Simulation summary

SevenNet-l3i5 (machine-learned potential) run on molybdenum monophosphide [P6₃/mmc, #194], +3% biaxial strain in the (0001) plane, other dimensions held (remark: without LO-TO splitting) finished: highest phonon wavenumber at q = 0 (without LO–TO splitting) = 347 cm-1 [lab value: unstrained MoP (P-6m2): highest zone-centre phonon = 409 cm⁻¹ (single crystal, Raman at room temperature)]
HSEsol run on CdCaCl₄, two-dimensional crystal, on the lattice of CaZnCl4 finished: theoretical Eg^dir = 5.721 eV
rVV10 run on SbBN₂ [C2/m, #12], -1.2% biaxial strain in the (100) plane finished: atomic volume = 14 Å³ per atom
DFT-PBE run on Ga₈CoLu₂ [P4/mmm, #123] finished: unit-cell parameter a = 4.201 Å, cell length c = 10.98 Å, mass density = 8.278 g/cm^3, average nearest-neighbor distance = 2.735 Å [lab value: a = 4.178, c = 10.87 Å (Ho2CoGa8 type)]
DFT-PBEsol run on KAlO2 [Fd-3m] finished: mass density = 2.536 g/cm^3, average nearest-neighbor distance = 2.131 Å, unit-cell parameter a = 8.009 Å, K-site bond length averaged over the 20 nearest neighbours = 3.380 Å [lab value: a = 7.69 Å (cubic, high-cristobalite related)]
PET-MAD-S 1.6 (machine-learned potential) run on zinc germanium dinitride [R3m, #160] finished: Hill shear modulus = 88.22 GPa, VRH Young's modulus = 223.4 GPa, single-crystal elastic constant C11 = 303.8 GPa, single-crystal elastic constant C12 = 107.6 GPa, single-crystal elastic constant C13 = 71.30 GPa, single-crystal elastic constant C33 = 326.3 GPa
DFT (LDA) run on orthorhombic NiGe [Pnma] finished: first-shell Ni bond distance (max.) = 2.761 Å
SevenNet-l3i5 (machine-learned potential) run on Ti₂LaCsS₆ [P-6m2, #187] (remark: without LO-TO splitting) finished: highest phonon wavenumber at q = 0 (without LO–TO splitting) = 413 cm-1
RPBE run on NaSbSTe [Pmm2] finished: D(E) averaged from about 0.4 eV below to about 0.4 eV above EF = 0.214 states/eV per atom
DFT-PBEsol run on CsAuTe [Pmma], -2.4% biaxial strain in the (001) plane finished: theoretical VBM–CBM gap = 0.9 eV
DFT (LDA) run on LuYSi₂O₇ [C2, #5] finished: theoretical Eg^dir = 4.670 eV
PET-OMAD-S (machine-learned potential) run on Na2LiAlH6 [Fm-3m], -2% uniaxial strain along [110] finished: energy difference ΔE with respect to the unstrained lattice = 0.892 meV atom⁻¹, uniaxial stress (+ tensile, − compressive) = -1.503 GPa